DFT results

SnO2 (space group Pbcn)
functional: r²SCAN
atomic volume: 12.0 A^3/atom
experiment: SnO2 (P42/mnm): volume = 11.92 Å³/atom (diffraction)

trigonal Sr₂Ag₇Se₆ (space group P-31m)
functional: r²SCAN
calculated energy gap: 0.00 eV

CdIn2GeN4 (space group I-42m)
functional: DD-r2SCANH with spin-orbit coupling
smallest vertical gap relative to the band gap Eg, both from DD-r2SCANH: 0.00 eV

orthorhombic OsIr₂ (space group Immm), (051) face
functional: r2SCAN+rVV10
E_vac − EF: 5.30 eV

hexagonal PtGa (space group P6₃/mmc)
functional: r²SCAN
crystallographic density Dx: 13.56 g/cm³
energy above the lowest-energy combination of other phases: 119 meV per atom
cohesive energy of the solid: 4.85 eV/atom
N(EF): 0.23 per eV per atom

Zr3O3N2 (space group C2/c), (101) surface
functional: r²SCAN
γ_surf: 1.06 J m-2

orthorhombic Ba₂AcZr₃AsO₈ (space group Pmma)
functional: r²SCAN
calculated minimum direct energy gap: 1.27 eV

Mg3Sc4N6 (space group R-3m)
functional: HSE06
calculated minimum direct energy gap: 2.01 eV

tetragonal IrPt₈Zn₂Al (space group P4/mmm)
functional: r²SCAN
net magnetic moment μ: 0.00 Bohr magnetons per atom

half-Heusler HfRhAs (space group F-43m), (111) face
functional: r²SCAN
remark: may be polar
γ_surf: 1.95 J m-2

hexagonal Ba₂SrMgTa₂O₉ (space group P6₃/mmc)
functional: r²SCAN
net magnetic moment μ: 0.00 Bohr magnetons per atom

monoclinic Rb₂BaCu₄O₈ (space group C2/m)
functional: r²SCAN
weighted surface energy γ̄ (Wulff shape): 0.31 J m-2
Wulff area ratio A_{hkl}/A_total for the dominant form: 39 %
flatness of the Wulff polyhedron: 1.62
E_form (5 nm NP): -1.185 eV/atom

orthorhombic WGaB (space group Cmcm)
functional: r²SCAN
shear modulus of elasticity: 142 GPa
elastic modulus (E): 358 GPa

rhombohedral Ca₃VO₄ (space group R-3m)
functional: r2SCAN+U
formation energy: -2.99 eV/atom

orthorhombic BaCu₆Si₂ (space group Cmcm)
functional: r²SCAN
atomic volume: 16.1 A^3/atom

trigonal lanthanum oxyselenide (La₂O₂Se) (space group P-3m1)
functional: r²SCAN
K0: 97 GPa

LiRh4In5 (space group Cmmm), (100) surface
functional: r2SCAN+rVV10
γ_surf: 1.16 J m-2

Li9RhPt6Al20 (space group C2/m), (223) surface
functional: r2SCAN+rVV10
γ_surf: 1.30 J m-2

hexagonal Pd₆Ge₂Bi (space group P-62m), (11-22) face
functional: r²SCAN
r2SCAN molecular adsorption energy of H₂: -0.34 eV

monoclinic Pt₂Zn (space group P2/m)
functional: r²SCAN
shear modulus of elasticity: 70 GPa
elastic modulus (E): 191 GPa

triclinic Cu₅Al₂₅TeS₃₉ (space group P1)
functional: HSE06
calculated minimum direct energy gap: 2.41 eV
calculated band gap with SOC: 2.36 eV

monoclinic Ac₆AsS₅ (space group C2/m)
functional: r²SCAN
atomic volume: 29.2 A^3/atom

NdCdAsO (space group P4/nmm)
functional: HSE06
remark: 4f levels left out
calculated minimum direct energy gap: 1.68 eV
calculated band gap with SOC: 1.58 eV

trigonal RuIr₂ (space group P-3m1)
functional: r²SCAN
crystallographic density Dx: 19.23 g/cm³
energy above the lowest-energy combination of other phases: 23 meV per atom
cohesive energy of the solid: 6.87 eV/atom
N(EF): 0.89 per eV per atom